Simulation summary

KBiCl4, sheet; DFT (PBEsol); EA 4.7 eV
NaCl-type AgCl, uniaxial [110] strain of +1.5%; DFT (PBEsol); average volume per atom 20 Å³ per atom [experiment: unstrained AgCl (Fm-3m): volume = 21.33 Å³/atom (diffraction)]
cassiterite (SnO2), under biaxial strain of -2% in the (001) plane; DFT (PBE) (remark: doubtful); energy difference ΔE with respect to the unstrained lattice 8.994 meV/atom
YIn4N5 [I4/m]; PET-OMAD-S (machine-learned potential); stiffness matrix element C44 105.2 GPa; ν_VRH 0.253; longitudinal acoustic velocity (polycrystalline average) 6.000 km/s; transverse sound velocity vt of the polycrystalline aggregate 3.452 km/s; elastic Debye temperature θD 486.1 K
InAl2P2As [No. 156]; DFT (PBEsol); enthalpy of formation -0.4 eV/atom
ZrTi3N4 [R-3m], -0.8% biaxial strain in the (0001) plane; MACE-MPA-0 (machine-learned potential); average volume per atom 10 Å³ per atom
NiAs-type CrSb, FM; SCAN; density of states within about 0.4 eV of the Fermi energy 0.430 states/eV per atom; DOS spin polarization near EF 63.79 %; maximum spin magnetic moment on a single atom 3.192 μB [experiment: CrSb (hexagonal, P63/mmc): ordered moment = 2.7 μB (for Cr, neutron diffraction)]
ordered In0.25Ga0.75P0.25As0.75 [No. 25], +3% axial strain along [010] at fixed cross-section; DFT (PBE); energy difference ΔE with respect to the unstrained lattice 7.351 meV/atom; uniaxial stress (tension positive) 3.098 GPa